First-principles data

crystal, symmetry, system, theory, remark, result, expt.
thortveitite-type Mg2As2O7, C2/m, -2% biaxial strain in the (001) plane, SevenNet-0 (machine-learned potential), -, volume 12.0 Å³ per atom, unstrained Mg2As2O7 (C2/m): volume 11.77 Å³/atom (diffraction)
SnCdO2, P4mm, -, rev-vdW-DF2, -, density 5.810 g/cm³; mean distance to the nearest neighbour 2.227 Å; lattice constant a 4.006 Å; lattice constant c 14.05 Å; mean distance from the Cd site to its 4 nearest neighbours 2.216 Å, -
MgS, F-43m, -, GW (G0W0@LDA), -, calculated smallest direct gap 5.013 eV, -
ordered Ga0.5Al0.5Bi, P-4m2, +1.5% shear strain between [100] and [001], SevenNet-0 (machine-learned potential), -, energy relative to the unstrained cell 0.289 meV/atom; shear stress 0.182 GPa, -
NaAuRe2O8, I-4, -, PBEsol, -, energy of formation -1.42 eV per atom, -
NaZnHBr2, Pmmm, at 5 GPa, HSE06@PBE, -, calculated smallest direct gap 3.441 eV, -
Ta2Se5, I4/mmm, -, PBEsol, -, volume 39.0 Å³ per atom, -
InGaPAs, R3m, -2.4% biaxial strain in the (0001) plane, LDA, without LO-TO splitting, top optical phonon 330 cm⁻¹, -
TaMo2C3, P-6m2, -, SevenNet-l3i5 (machine-learned potential), -, energy of formation -0.18 eV per atom, -
ZrPt2Se6, P-3m1, -, LDA, doubtful: it includes the strain energy of another functional's geometry, energy of formation -0.71 eV per atom, -
SrGa2In2, Imm2, -, r2SCAN+D3(BJ), -, calculated band gap 0.00 eV, -
Fe2PCl, P4mm, on the lattice of Mn2PCl, rev-vdW-DF2, -, mean distance to the nearest neighbour 2.262 Å; mean distance from the Fe site to its 4 nearest neighbours 2.274 Å, -
Cd4Zn4STe7, Cm, -2% biaxial strain in the (100) plane, PBE, -, longest distance from Zn to its first shell of neighbours 2.724 Å; strain normal to the (100) plane 2.075 %, -
BiSbS3, -, "sheet, -0.75% uniaxial strain in its plane, at right angles to a shortest lattice vector", PBEsol, -, "energy relative to the unstrained cell 0.359 meV/atom; uniaxial stress, positive in tension -0.537 N/m", -
Cu15Al4, P4/mmm, +4.5% biaxial strain in the (001) plane, PBE, -, calculated band gap 0.00 eV, -
MnFePtNi5, P4/mmm, -, PBEsol, -, density of states within about 0.2 eV of the Fermi level 0.803 states/eV per atom; spin polarisation near the Fermi level -28.92 %; largest spin moment on one atom 3.174 μB, -
CdZnTe2, P3m1, -2.4% biaxial strain in the (0001) plane, PBEsol+U, without LO-TO splitting, top optical phonon 181 cm⁻¹, -
Na4TiP2O9, Cmme, +2% uniaxial strain along [001], HSEsol, -, calculated band gap 4.51 eV, -
LiPt4Au2Cd, Pmmm, -, PBEsol, doubtful: it includes the strain energy of another functional's geometry, energy of formation -0.15 eV per atom, -
rhombohedral BaTiO3, R3m, -, GW (G0W0@LDA), -, calculated smallest direct gap 4.321 eV, "BaTiO3 (tetragonal, P4mm): smallest direct gap 3.05 eV (single crystal, 298 K, from k^2 extrapolation, optical absorption edge)"
SrAl2ZrO6, R32, at 4 GPa, PBE, -, calculated band gap 3.64 eV, -
Au2SrSnO4, P-3m1, +3.6% biaxial strain in the (10-10) plane, PBEsol, "doubtful: the average over energy may be far from the value at the Fermi level itself, and can even change the other way", density of states within about 0.2 eV of the Fermi level 0.709 states/eV per atom, -
La2NiO4, Fmmm, +6.75% shear strain between [001] and [110], MACE-MPA-0 (machine-learned potential), "doubtful: the cells may differ in a second way, such as a distortion that only some of them made, so their differences needn't come from the stated change", energy relative to the unstrained cell 8.910 meV/atom, -
CoB, Pnma, -, SCAN, doubtful, density of states within about 0.2 eV of the Fermi level 0.148 states/eV per atom, -